Simulation summary

When ordered Cd0.5Hg0.5Se (space group P-4m2) is calculated with PET-OMAD-S (machine-learned potential), the second-order elastic constant C44 is 21.79 GPa, the ν (Hill average) is 0.370, the longitudinal acoustic velocity (polycrystalline average) is 3.195 km/s, the shear sound speed (polycrystalline) is 1.452 km/s and the θD from elastic constants is 159.6 K. We ran DFT-LDA on ordered AlP0.5As0.5 (space group P-4m2) ((001) plane strained biaxially by +4.5%) and found that its ΔE vs. the undeformed cell is 30.23 meV atom⁻¹ and its average in-plane stress (tensile positive) is 4.868 GPa. We ran PET-OMAD-S (machine-learned potential) on HfS4Sn (space group I-4) and found that its Voigt–Reuss–Hill shear modulus is 7.31 GPa, its Young's modulus E in the Hill approximation is 18.27 GPa, its second-order elastic constant C11 is 19.77 GPa, its second-order elastic constant C12 is 2.64 GPa, its second-order elastic constant C13 is 12.65 GPa and its second-order elastic constant C33 is 24.96 GPa. When BGeLiO4 (space group I-4) (at p = 1.5 GPa) is calculated with DFT (PBEsol), the change in cell volume is -1.548 %. We ran PBE+rVV10L on gallium phosphide (GaP) (ε_biax = +1.5% in the (001) plane, all other strains zero) (remark: doubtful: the k-points may have missed a band edge, or a crossing of bands) and found that its conduction-band effective mass is 0.09 m_0. Experimentally, unstrained GaP (F-43m) has an electron mass of 0.35 m_e (298 K). We ran r2SCAN meta-GGA on titanium nitride (TiN) (at p = 2.5 GPa) and found that its near-Fermi-level density of states (DOS, window half-width ≈ 0.2 eV) is 0.406 states/eV per atom and its mean Fermi velocity ⟨vF⟩ is 7.326 10⁵ m/s. When AgCl2Li (space group P4/mmm) is calculated with DFT (PBEsol), the longitudinal acoustic velocity (polycrystalline average) is 3.976 km/s, the shear sound speed (polycrystalline) is 1.798 km/s and the θD from elastic constants is 226.0 K. We ran GW (G0W0 from LDA) on GaHSiSr (space group P3m1) and found that its computed VBM–CBM gap is 0.81 eV. We ran DFT (PBEsol) on InN3Sc2 (space group I4/mmm) (uniaxial strain ε = -2.4% along [001]) and found that its bulk modulus B is 210 GPa. We ran r2SCAN meta-GGA on AlGaN3Sc (space group P3m1) and found that its cell volume per atom is 9.7 Å^3/atom. We ran DFT (PBEsol) on CuAu-ordered GaAlAs2 (space group P-4m2) (-1.2% biaxial strain in the (110) plane) and found that its lowest zone-centre optic mode frequency (negative when imaginary) is 78.46 cm-1, its average lattice thermal conductivity at 300 K is 35.54 W m-1 K-1, its lattice thermal conductivity perpendicular to the c axis at 300 K is 37.09 W m-1 K-1, its c-axis lattice thermal conductivity at 300 K is 32.44 W m-1 K-1 and its isotropic average of the lattice thermal conductivity tensor at 300 K in the absence of isotopic disorder is 35.98 W m-1 K-1. As measured, unstrained Al0.5Ga0.5As (alloy, F-43m) has a thermal conductivity of 11 W/(m K) (alloy). We ran GW (G0W0 from PBE) on wurtzite MgO (space group P63mc) and found that its computed Eg^dir is 5.673 eV. Experiment gives MgO (Fm-3m) a band gap of 7.67 eV (ground-state structure, not zinc-blende; at Γ). When copper aluminum diselenide (CuAlSe2) (space group R-3m) is calculated with SevenNet-l3i5 (machine-learned potential), the second-order elastic constant C44 is 6.58 GPa and the ν (Hill average) is 0.368. When antifluorite sodium oxide (at p = 7.5 GPa) is calculated with PET-OMAD-S (machine-learned potential), the Voigt–Reuss–Hill shear modulus is 36.07 GPa, the Young's modulus E in the Hill approximation is 93.75 GPa, the second-order elastic constant C11 is 139.1 GPa, the second-order elastic constant C12 is 47.43 GPa, the second-order elastic constant C44 is 30.71 GPa and the ν (Hill average) is 0.300. We ran HSE06@PBE on tetragonal calcium carbide and found that its computed Eg^dir is 3.752 eV. When InBr (space group Cmcm) is calculated with DFT-LDA, the directionally averaged hole effective mass (harmonic mean) is 0.215 m_0. We ran PET-OMAD-S (machine-learned potential) on AgAl2Ti (space group P4/mmm) and found that its cell volume per atom is 15.7 Å^3/atom. When HfN3Ti2 (space group P-3m1) (constrained to the HfZr2N3 lattice) is calculated with DFT (PBEsol), the near-Fermi-level density of states (DOS, window half-width ≈ 0.2 eV) is 0.445 states/eV per atom, the direction-averaged Drude plasma frequency is 5.696 eV, the free-carrier plasma energy in the ab plane is 5.929 eV, the ωp ∥ c is 5.200 eV, the orientation-averaged ρλ product is 9.143 10⁻¹⁶ Ω m² and the ρ0λ within the basal plane is 8.193 10⁻¹⁶ Ω m². When B1 lead selenide is calculated with PET-OMAD-S (machine-learned potential), the E_form is -0.53 eV per atom. Experimentally, PbSe (Fm-3m) has a formation enthalpy of -99.997 kJ/mol. When cubic mercuric fluoride is calculated with PBE+D3(BJ), the computed Eg^dir is 0.828 eV. We ran DFT (PBEsol) on kotulskite (palladium monotelluride) (space group P6_3/mmc) (uniaxial strain ε = -3.6% along [0001]) and found that its room-temperature resistivity is 19.7 micro-ohm cm. Experimentally, unstrained PdTe (NiAs-type hexagonal, P63/mmc) has a resistivity of 61.7 μΩ cm (single crystal, 300 K, four-probe resistivity). We ran DFT (PBEsol) on Mg2Ni3P (space group R-3m) and found that its E_form is -0.52 eV per atom. When gallium nitride (GaN) ((0001) plane strained biaxially by -3%) is calculated with DFT (PBEsol) (remark: doubtful), the ε⊥ (normal to the (0001) plane) is 1.540 %. We ran CHGNet 0.3.0 (machine-learned potential) on 2H-silver and found that its lowest zone-centre optic mode frequency (negative when imaginary) is 47.57 cm-1.